First-principles data

Formula	Space group	System	Theory	Remark	Result	experimental value
copper aluminum ditelluride (CuAlTe$_2$)	P3m1	-2% equibiaxial strain in (0001)	AM05	-	calculated band gap 0.0 eV	unstrained CuAlTe2 (chalcopyrite, I-42d): band gap 2.06 eV (300 K)
silicon-XII	-	uniaxial [0001] strain of -1%	PET-OMAD-S (machine-learned potential)	-	energy relative to the unstrained cell 0.625 meV/atom; uniaxial stress, positive in tension -0.784 GPa	-
titanium nickel silicide (TiNiSi$_2$)	P4/mmm	-	SevenNet-l3i5 (machine-learned potential)	-	energy of formation -0.5 eV per atom	-
sodium manganese hydride (NaMnH$_3$)	Pm$\bar{3}$m	+0.75% equibiaxial strain in (111)	HSE06 hybrid DFT	not the ground state; doubtful: it includes the strain energy of another functional's geometry	energy relative to the unstrained cell -2.858 meV/atom	-
hafnium molybdenum vanadium sulfide (HfMoV$_2$S$_8$)	P2/m	-	DFT (PBE)	-	density of states within about 0.4 eV of the Fermi level 0.650 states/eV per atom	-
calcium lead hafnium oxide (CaPbHf$_2$O$_6$)	P4/mmm	in the unit cell of CaPbTi$_2$O$_6$	DFT (PBE)	-	mean electron mass 0.67 electron masses	-
magnesium tin nitride (MgSnN$_2$)	R3m	-	revPBE+D3(BJ)	-	shear modulus (Hill average) 50.84 GPa; Young's modulus (Hill average) 133.1 GPa; elastic constant C11 211.1 GPa; elastic constant C12 86.74 GPa; elastic constant C13 56.66 GPa; elastic constant C33 222.9 GPa	-
potassium niobium sulfide (KNbS$_2$)	P6$_3$/mmc	-	DFT (PBEsol)	-	calculated band gap 0.8 eV	-
Pd-Ni compound Pd$_3$Ni$_5$	Pm	-2.4% equibiaxial strain in (001)	DFT (PBEsol)	-	volume 12 Å³ per atom	-
thallium lead iodide (TlPbI$_3$)	Pm$\bar{3}$m	-	DFT (PBE)	-	hole mass (harmonic mean over directions) 0.142 m_e	-
tungsten molybdenum sulfide (WMo$_2$S$_6$)	P3m1	-	PBE+D3(BJ)	-	lattice constant a 3.154 Å; lattice constant c 18.01 Å; density 6.081 g/cm³; mean distance to the nearest neighbour 2.402 Å; shortest distance from W to its first shell of neighbours 2.406 Å; longest distance from W to its first shell of neighbours 2.407 Å	-
zinc metagermanate (ZnGeO$_3$)	Cm	in the unit cell of ZnSnO$_3$	DFT (PBE)	-	calculated band gap 0.0 eV	-
Pb2SnTiO6	P4mm	+2.4% uniaxial strain along [110], other dimensions held	DFT (PBE)	-	mean electron mass 0.56 electron masses	-
magnesium tin aluminum oxide (MgSnAl$_4$O$_8$)	C2/m	-	SevenNet-l3i5 (machine-learned potential)	-	energy of formation -2.4 eV per atom	-
lithium vanadium fluoride (LiVF$_3$)	R$\bar{3}$	-1% equibiaxial strain in (0001)	WC	-	net moment 0.0 μB per atom	-
Co-Pt-Ni compound CoPtNi$_2$	Pmmm	-	DFT (PBE)	-	density 12.59 g/cm³; mean distance to the nearest neighbour 2.499 Å; lattice constant a 2.620 Å; lattice constant b 3.580 Å; lattice constant c 5.223 Å; mean distance from the Co site to its 12 nearest neighbours 2.558 Å	-
monoclinic zirconia	P2$_1$/c	-	DFT (PBE)	doubtful	hole mass (harmonic mean over directions) 2.551 m_e	-
Ga2AlN3	P3m1	-0.5% biaxial strain in the (0001) plane	HSE06@PBE	-	calculated band gap 3.7 eV	Ga2AlN3 (alloy, P63mc): band gap 4.09 eV (film, photoluminescence peak)
GeSb2S4	I-4m2	-	DFT (PBE)	-	energy of formation -0.1 eV per atom	-
ordered In$_{0.75}$Ga$_{0.25}$Se	P3m1	-	PBE+D3(BJ)	-	bulk modulus 27 GPa	-
zinc cadmium tungsten nitride (ZnCd$_2$WN$_4$)	Pc	+0.75% equibiaxial strain in (001)	GLLB-SC	-	calculated band gap 2.6 eV	-
ordered Ta$_{0.5}$Nb$_{0.5}$N	Imm2	-	PET-OMAD-S (machine-learned potential)	-	energy of formation -1.4 eV per atom	-
ordered Cd$_{0.5}$Zn$_{0.5}$S	P$\bar{4}$m2	uniaxial [110] strain of +1%	DFT (PBEsol)	-	hole mass (harmonic mean over directions) 0.328 m_e; energy relative to the unstrained cell 0.232 meV/atom; uniaxial stress, positive in tension 0.345 GPa	-
4H-ZnS	P63mc	+3% shear strain between [11-20] and [1-100]	MACE-MPA-0 (machine-learned potential)	-	energy relative to the unstrained cell 1.673 meV/atom; shear stress 0.886 GPa	-
ordered Hf$_{0.5}$Zr$_{0.5}$S$_2$	-	two-dimensional structure, uniaxially strained by +2.4% along a shortest lattice vector	HSE06@PBE	-	calculated band gap 2.1 eV	-
Mn-Fe-Ni compound MnFeNi	Cm	uniaxial [010] strain of -0.75%	DFT (PBE)	-	volume 11 Å³ per atom	-
Sn3N4	P31c	-	DFT (PBEsol)	-	volume 17 Å³ per atom	-
silver aluminum telluride (AgAlTe$_2$)	I$\bar{4}$2d	-0.8% equibiaxial strain in (001)	rev-vdW-DF2	-	volume 31 Å³ per atom	unstrained AgAlTe2 (I-42d): volume 29.31 Å³/atom (diffraction)
ordered Ge$_{0.25}$Si$_{0.75}$	Pmn2$_1$	-0.75% equibiaxial strain in (001)	DFT-LDA	-	volume 20 Å³ per atom	-
ordered Sc$_{0.5}$Ga$_{0.5}$N	P3m1	-	DFT (PBE)	-	mean electron mass 0.21 electron masses	-
cubic Ca$_3$PCl$_3$	-	-	GW (G₀W₀@PBE)	-	calculated band gap 3.4 eV	-
TiSi$_2$O$_6$	C2/c	-	r2SCAN meta-GGA	-	density 3.164 g/cm³; mean distance to the nearest neighbour 1.645 Å; lattice constant a 9.616 Å; lattice constant b 8.735 Å; lattice constant c 5.317 Å; β of the conventional cell 109.9 °	-